Simulation summary

Calculations on A15 Ta3Au(210) with r²SCAN yield an electron work function of 4.38 eV.
With r²SCAN+rVV10, we obtain for Zr2SiAsSe2(001) [P-4m2, no. 115] an electron work function of 4.70 eV.
With r²SCAN, we obtain for LaNbN2(011) [Pnma, no. 62] an electron work function of 1.88 eV.
Calculations on LiPd2Al(210) [Fm-3m, no. 225] with r²SCAN yield an electron work function of 3.88 eV.
Calculations on La2AgN(011) [Cmcm, no. 63] with r²SCAN yield an electron work function of 2.81 eV.
Calculations on the (20-21) surface of Ti2W [P-3m1] with r²SCAN yield an electron work function of 3.51 eV.
Calculations on the (012) surface of ZrPd2Cu [Pmmn] with r²SCAN yield an electron work function of 4.57 eV.
With GGA-PBEsol, we obtain for Ca5Ni2Sb(112) [I4/mcm, no. 140] (spin-paired calculation) an electron work function of 2.58 eV.
Calculations on HfNi12Ga3(112) [P4/mmm, no. 123] with r²SCAN yield an electron work function of 4.48 eV.
With r²SCAN, we obtain for MgAg6Al3(31-1) [P21/m, no. 11] an electron work function of 4.50 eV.
With GGA-PBEsol, we obtain for Ba2PdGe3(012) [Fmmm, no. 69] an electron work function of 3.19 eV.
Calculations on α-scandium(0001) with r²SCAN yield an electron work function of 3.76 eV. When Sc (P63/mmc) is measured, the work function is 3.5 eV.
With r²SCAN, we obtain for the (103) surface of ErCu2Ge2 [I4/mmm] an electron work function of 4.21 eV.
Calculations on Ta3Ga2(310) [P4/mbm, no. 127] with r²SCAN yield an electron work function of 4.34 eV.
With r²SCAN, we obtain for the (20-1) surface of HfZr2N2 [C2/m] an electron work function of 2.99 eV.
Calculations on Cu6Ge(10-14) [R-3m, no. 166] with r²SCAN yield an electron work function of 4.44 eV.
Calculations on SrPd3In2(10-10) [P6/mmm, no. 191] with r²SCAN yield an electron work function of 3.09 eV.
Calculations on the (001) surface of Ti4NbSiSb2 [I4/mcm] with r²SCAN yield an electron work function of 3.84 eV.
With r²SCAN+rVV10, we obtain for the (110) surface of Sc4AuGa3 [P4/mmm] an electron work function of 4.05 eV.
Calculations on Pt7Au(110) [Fm-3m, no. 225] with r²SCAN yield an electron work function of 5.35 eV.
With r²SCAN, we obtain for Y3IrO(130) [Cmcm, no. 63] an electron work function of 3.29 eV.
Calculations on the (10-3) surface of Ge3AsTe6 [P21/m] with r²SCAN+D4 yield an electron work function of 4.66 eV.
Calculations on the (010) surface of Rh5Al2As [Pbam] with r²SCAN yield an electron work function of 4.63 eV.
Calculations on Mn2Pd6Cu(301) [P42/mnm, no. 136] with r²SCAN yield an electron work function of 4.78 eV.
With r²SCAN+rVV10, we obtain for CaPd2P2(110) [I4/mmm, no. 139] an electron work function of 3.86 eV.
With r²SCAN, we obtain for the (102) surface of RuRh [Pmma] an electron work function of 5.02 eV.
Calculations on Y3CBi(110) [Cmmm, no. 65] with r²SCAN yield an electron work function of 3.07 eV.
Calculations on Sr4CoO6(11-20) [R-3c, no. 167] (spin-paired calculation) with r²SCAN+rVV10 yield an electron work function of 3.19 eV.
Calculations on BaPd3Si(101) [Imma, no. 74] with r²SCAN+rVV10 yield an electron work function of 2.54 eV.
With r²SCAN, we obtain for Hg27S26Br(110) [F-43m, no. 216] an electron work function of 4.46 eV.
With r²SCAN, we obtain for RhCuBe2(111) [P4/mmm, no. 123] an electron work function of 5.01 eV.
With r²SCAN, we obtain for the (310) surface of CoIr4 [I4/m] an electron work function of 5.35 eV.